First-principles data

## BiAsO4 in I41/a
PBEsol results
D_calc: 7.607 g/cm³
average distance from each atom to its closest neighbor: 1.839 Å
unit cell dimension a: 5.107 Å
lattice constant c: 11.65 Å
mean distance between the bismuth site and the 8 closest atoms: 2.450 Å
observed: density = 7.64 g/cm³ (tetrarooseveltite, scheelite type, from X-ray cell), a = 5.08, c = 11.7 Å (tetragonal)

## monoclinic GaN5Sc3Y in Cm
PBE results
calculated E_g^dir: 1.261 eV

## orthorhombic B7GaP8 in Pmm2
r2SCAN+D3(BJ) results
conduction-band effective mass: 0.34 m₀

## B1 tantalum monocarbide
RPBE results
density of states within about 0.2 eV of the Fermi energy: 0.322 states/eV per atom
mean Fermi velocity ⟨v_F⟩: 9.457 10⁵ m/s

## trigonal ordered Mg0.5Cd0.5S in P3m1, under uniaxial strain of -2% in the [11-20] direction
PBEsol results
ε_s: 7.9

## orthorhombic ordered Ge0.5Si0.5O2 in Cmmm, under uniaxial strain of +1% in the [010] direction
rigid-ion Morse (force field) results
cell volume per atom: 8.9 A^3/atom

## tetragonal NbO6Pb2Zr in P4/mmm, under 4 GPa pressure
SevenNet-l3i5 (machine-learned potential) results
cell volume per atom: 14.1 A^3/atom

## IrNiSi2 in P4mm
PET-OMat-S (machine-learned potential) results
cell volume per atom: 12.9 A^3/atom

## orthorhombic ordered Ge0.25Si0.75 in Pmn2_1, +1.5% biaxial strain parallel to (001)
GFN1-xTB (tight binding) results
remark: doubtful: the gap is so narrow that the bands may be inverted
orientationally averaged effective hole mass (harmonic average): 0.256 m₀

## rhombohedral yttrium orthoaluminate in R32
LDA results
cell volume per atom: 11.1 A^3/atom
observed: YAlO3 (P63/mmc): volume = 12.34 Å³/atom (diffraction)

## NbSSe, isolated sheet, ε_biax = +2% in plane
PET-OMat-S (machine-learned potential) results
softest optical mode frequency at q = 0 (negative if unstable): 152.5 cm⁻¹

## orthorhombic AlNbO6Pb2 in Pmm2
PBEsol results
remark: doubtful
conduction-band effective mass: 1.25 m₀

## cubic ruthenium(VIII) oxide in P-43n, under 1 GPa pressure
r2SCAN+D3(BJ) results
conduction-band effective mass: 2.12 m₀

## cubic double perovskite Sr2MnMoO6 in Fm-3m
r2SCAN results
magnetization M: 0.40 μB per atom

## tetragonal Ba3HfO9Sn2 in P4/mmm
PBE results
D_calc: 7.350 g/cm³
average distance from each atom to its closest neighbor: 2.261 Å
unit cell dimension a: 4.190 Å
lattice constant c: 12.51 Å
mean distance between the tin site and the 5 closest atoms: 2.091 Å

## ScBN2 in P4/mmm
PBE results
remark: doubtful
density of states within about 0.2 eV of the Fermi energy: 0.171 states/eV per atom